Calculated properties

CSi<sub>2</sub> (space group C2/m), (100) biaxial strain, ε = -2.4% by DFT-PBEsol => DOS at E<sub>F</sub> 0.215 states/eV per atom
TiNbSe<sub>4</sub> (space group Cmmm) by DFT-PBEsol => DOS at E<sub>F</sub> 0.515 states/eV per atom
RuPd<sub>3</sub> (space group P-6m2), at p = 2 GPa by DFT-PBE => DOS at E<sub>F</sub> 1.492 states/eV per atom
LuAuSn (space group P63mc), at 6 GPa by DFT-PBE => DOS at E<sub>F</sub> 0.149 states/eV per atom
NbN (space group Fm-3m) by DFT-PBEsol => DOS at E<sub>F</sub> 0.466 states/eV per atom, polycrystalline shear modulus in the Voigt-Reuss-Hill approximation 149.3 GPa, Young's modulus (Voigt–Reuss–Hill average) 390.0 GPa, C11 728.6 GPa, C12 139.5 GPa, C44 91.19 GPa [expt.: shear modulus = 165 GPa (Voigt average of elastic constants measured by neutron scattering), Young's modulus = 360 GPa (cubic, 298 K), C11 = 608 GPa (295 K, neutron scattering), C12 = 134 GPa (295 K, neutron scattering), C44 = 117 GPa (295 K, neutron scattering)]
RbAu<sub>5</sub> (space group P6/mmm) by DFT-PBEsol => DOS at E<sub>F</sub> 0.224 states/eV per atom
Au<sub>2</sub>Cu<sub>2</sub>InAl (space group P-6m2) by DFT (LDA) => DOS at E<sub>F</sub> 0.202 states/eV per atom
TiNbGe<sub>2</sub> (space group Amm2) by DFT (LDA) => DOS at E<sub>F</sub> 0.469 states/eV per atom, mean Fermi velocity ⟨v<sub>F</sub>⟩ 5.486 10⁵ m/s
IrMoO<sub>4</sub> (space group Cmmm), at p = 20 GPa by r2SCAN+rVV10 (remark: not the ground state) => DOS at E<sub>F</sub> 0.179 states/eV per atom, spin polarization near the Fermi level 44.47 %, largest on-site spin moment 0.704 μ_B
zinc-blende SnGe by WC => DOS at E<sub>F</sub> 0.040 states/eV per atom, polycrystalline shear modulus in the Voigt-Reuss-Hill approximation 30.73 GPa, Young's modulus (Voigt–Reuss–Hill average) 77.26 GPa, C11 82.32 GPa, C12 38.33 GPa, C44 38.45 GPa
Pd<sub>2</sub>BiSn (space group P-6m2) by DFT-PBE => DOS at E<sub>F</sub> 0.424 states/eV per atom, mean Fermi velocity ⟨v<sub>F</sub>⟩ 7.740 10⁵ m/s
Ti2CGe MAX phase (space group P63/mmc), -1.5% uniaxial strain along [0001] by DFT-PBEsol (remark: doubtful) => DOS at E<sub>F</sub> 0.388 states/eV per atom
W<sub>2</sub>Mo<sub>3</sub>N<sub>5</sub> (space group P-6m2), uniaxially strained by +2.4% along [0001] by r2SCAN+rVV10 (remark: doubtful) => DOS at E<sub>F</sub> 0.594 states/eV per atom
YTaC<sub>2</sub> (space group R-3m) by DFT (LDA) => DOS at E<sub>F</sub> 0.166 states/eV per atom, mean Fermi velocity ⟨v<sub>F</sub>⟩ 5.619 10⁵ m/s
MnS (space group P6<sub>3</sub>/mmc) by DFT-PBE => DOS at E<sub>F</sub> 0.029 states/eV per atom, largest on-site spin moment 3.935 μ_B [expt.: MnS (α, Fm-3m): ordered moment = 5 μB (for Mn, 4.2 K)]
AlMn (space group Pm-3m) by DFT (LDA) => DOS at E<sub>F</sub> 1.124 states/eV per atom, mean Fermi velocity ⟨v<sub>F</sub>⟩ 2.692 10⁵ m/s, spin polarization near the Fermi level -82.95 %, largest on-site spin moment 1.679 μ_B [expt.: AlMn (τ, P4/mmm): ordered moment = 1.94 μB (for Mn)]
SnPbGe<sub>2</sub> (space group P-4m2), uniaxially strained by -2% along [001] by DFT-PBE (remark: doubtful: the k-mesh, or the interpolation on it, may be too coarse) => DOS at E<sub>F</sub> 0.106 states/eV per atom
beta-Ti by DFT-PBE => DOS at E<sub>F</sub> 2.199 states/eV per atom, mean Fermi velocity ⟨v<sub>F</sub>⟩ 2.993 10⁵ m/s
IrNiSi<sub>2</sub> (space group Pmn2<sub>1</sub>) by LAK => DOS at E<sub>F</sub> 0.149 states/eV per atom
TaNbC (space group P3m1), (11-20) biaxial strain, ε = +3% by PW91 => DOS at E<sub>F</sub> 0.229 states/eV per atom
SiSn (space group Fm-3m) by MS2 => DOS at E<sub>F</sub> 0.537 states/eV per atom, mean Fermi velocity ⟨v<sub>F</sub>⟩ 12.65 10⁵ m/s
TaMoS<sub>2</sub>Se<sub>2</sub> (space group P3m1), at p = 4.5 GPa by PBE+D3(BJ) => DOS at E<sub>F</sub> 0.518 states/eV per atom
L12 FePd3 (space group Pm-3m) by revPBE => DOS at E<sub>F</sub> 0.652 states/eV per atom, mean Fermi velocity ⟨v<sub>F</sub>⟩ 3.176 10⁵ m/s, spin polarization near the Fermi level -47.16 %, largest on-site spin moment 3.392 μ_B [expt.: ordered moment = 3 μB (for Fe, atomically ordered, neutron diffraction)]
Ba2TiNbO6 (space group P4/mmm) by vdW-DF-cx => DOS at E<sub>F</sub> 0.200 states/eV per atom
IrPd3 (space group P-6m2), at 6 GPa by DFT (LDA) => DOS at E<sub>F</sub> 1.720 states/eV per atom
Mo<sub>2</sub>Co<sub>3</sub>Ni<sub>3</sub> (space group Pmmm), at the lattice parameters of Fe<sub>2</sub>Co<sub>3</sub>Ni<sub>3</sub> by DFT-r2SCAN => DOS at E<sub>F</sub> 1.072 states/eV per atom
W<sub>2</sub>NbC<sub>3</sub> (space group P-3m1) by DFT-r2SCAN => DOS at E<sub>F</sub> 0.406 states/eV per atom
SnSSe (space group P-3m1) by r2SCAN+SOC => DOS at E<sub>F</sub> 0.376 states/eV per atom
Li<sub>2</sub>PdIn (space group F-43m), under uniaxial strain of +2% in the [111] direction, other dimensions fixed by DFT-PBEsol => DOS at E<sub>F</sub> 0.389 states/eV per atom, mean Fermi velocity ⟨v<sub>F</sub>⟩ 8.567 10⁵ m/s
TiTa (space group P3m1) by DFT-PBE => DOS at E<sub>F</sub> 1.487 states/eV per atom
WTiO<sub>4</sub> (space group Cmmm), (010) biaxial strain, ε = +1% by DFT-PBEsol => DOS at E<sub>F</sub> 0.654 states/eV per atom
IrNiSi (space group P6<sub>3</sub>/mmc) by revPBE => DOS at E<sub>F</sub> 0.593 states/eV per atom